{"formula": "YHf2TaO8", "sg": "I-4", "xc": "MACE-MPA-0 (machine-learned potential)", "formation energy per atom [eV/atom]": -3.5}
{"formula": "Sr2InTaO6", "sg": "P4/mmm", "xc": "MACE-MPA-0 (machine-learned potential)", "atomic volume [Å³ per atom]": 14, "measured": "Sr2InTaO6 (C2/m): volume 13.61 Å³/atom (diffraction)"}
{"formula": "PtTe", "sg": "R-3m", "case": "+3% uniaxial strain along [1-100]", "xc": "PBE+D3(BJ)", "cell length c [Å]": 19.44, "crystal density [g cm⁻³]": 11.94, "mean distance to the closest neighbouring atom [Å]": 2.612, "minimum first-shell distance around Te [Å]": 2.612, "maximum distance from Te to its first-shell neighbors [Å]": 2.614, "average strain perpendicular to the loading direction [%]": -1.210, "measured": "unstrained PtTe (R-3m): a = 3.963, c = 19.98 Å (diffraction)"}
{"formula": "ordered In0.25Ga0.75N", "sg": "Pm", "xc": "MS2", "electron effective mass m* [m0]": 0.09}
{"formula": "GeS", "sg": "R3m", "xc": "optB88-vdW", "remark": "without LO-TO splitting", "ω_max(Γ) [1/cm]": 220}
{"formula": "TlGaBi2", "sg": "P4/mmm", "case": "at 6 GPa", "xc": "revPBE", "atomic volume [Å³ per atom]": 27}
{"formula": "TaSi2CGe2", "sg": "P3m1", "xc": "PET-MAD-S 1.6 (machine-learned potential)", "elastic stiffness coefficient c44 [GPa]": 34.31}
{"formula": "CoNi3Si4", "sg": "Pm", "case": "+1% uniaxial strain along [010]", "xc": "GFN1-xTB (tight binding)", "remark": "doubtful: it relaxed to a cell whose proportions differ from the given one's by over 8%", "atomic volume [Å³ per atom]": 13}
{"formula": "Mg2ZnSi2", "sg": "P2/c", "xc": "DFT (PBEsol)", "calculated bandgap energy [eV]": 0.0}
{"formula": "LuGa3", "sg": "Pm-3m", "xc": "WC", "electronic DOS in a window of about ±0.2 eV centered on the Fermi energy [states/eV per atom]": 0.379, "⟨vF⟩ [10⁵ m/s]": 8.031}
{"formula": "Li4MnF7", "sg": "F-43m", "xc": "DFT (PBEsol)", "max. atomic spin moment ms [Bohr magnetons]": 3.626}
{"formula": "ZrNb4C2N3", "sg": "R-3m", "case": "at 5 GPa", "xc": "vdW-DF-cx", "atomic volume [Å³ per atom]": 11}
{"formula": "ordered Hf0.5Zr0.5O2", "sg": "P-4m2", "xc": "hybrid DFT (HSE06)", "calculated bandgap energy [eV]": 5.9}
{"formula": "PtS2", "case": "atomically thin sheet", "xc": "DFT-LDA", "electron affinity χ [eV]": 4.8}
{"formula": "MoReTe4", "sg": "P-6m2", "xc": "DFT-LDA", "max. atomic spin moment ms [Bohr magnetons]": 0.001}
{"formula": "CuAu-type In0.5Ga0.5P", "xc": "GW (G₀W₀@PBE)", "calculated lowest direct bandgap [eV]": 1.692, "measured": "In0.5Ga0.5P (alloy, F-43m): band gap 1.9 eV (295 K)"}
{"formula": "NiAs2", "sg": "C2/c", "case": "+3% uniaxial strain along [001]", "xc": "DFT (PBEsol)", "cell parameter a [Å]": 6.545, "lattice parameter b [Å]": 5.887, "cell length c [Å]": 6.113, "crystal density [g cm⁻³]": 6.680, "mean distance to the closest neighbouring atom [Å]": 2.297, "minimum first-shell distance around As [Å]": 2.297, "measured": "unstrained NiAs2 (marcasite, Pnnm): density 7.088 g/cm³ (298 K)"}
{"formula": "MgZnO2", "sg": "R-3m", "xc": "r²SCAN+D3(BJ)", "calculated lowest direct bandgap [eV]": 3.449, "measured": "MgZnO2 (alloy, P63mc): band gap 4.5 eV (film)"}
{"formula": "ScAgBr4", "sg": "P2/m", "case": "-2.4% uniaxial strain along [001]", "xc": "vdW-DF-C09", "remark": "doubtful", "electron effective mass m* [m0]": 1.43}
{"formula": "CuCdSi", "sg": "Fmmm", "xc": "AM05", "electronic DOS in a window of about ±0.2 eV centered on the Fermi energy [states/eV per atom]": 0.321}
{"formula": "BaSb2", "sg": "P21/m", "case": "+3% uniaxial strain along [010]", "xc": "DFT (PBE)", "total energy per atom referenced to zero strain [meV per atom]": 5.130, "axial stress under uniaxial loading (tensile positive) [GPa]": 1.446}
{"formula": "WMoN2", "sg": "Pmma", "case": "+2.4% biaxial strain in the (010) plane, other dimensions held", "xc": "PET-OMat-S (machine-learned potential)", "total energy per atom referenced to zero strain [meV per atom]": 29.85, "average in-plane stress (tensile positive) [GPa]": 18.61}
{"formula": "SnSSe", "sg": "Cm", "case": "-1% biaxial strain in the (001) plane", "xc": "r²SCAN+rVV10", "remark": "doubtful: the k-points may have missed a band edge, or a crossing of bands", "calculated bandgap energy [eV]": 1.0, "measured": "SnSSe (alloy, P-3m1): band gap 1.59 eV (nanostructure, diffuse reflectance)"}
{"formula": "TaMo2WAs6", "sg": "Cm", "xc": "PET-MAD-S 1.6 (machine-learned potential)", "wavenumber of the lowest-lying optical phonon at the Brillouin zone centre (negative if imaginary) [1/cm]": 84.90}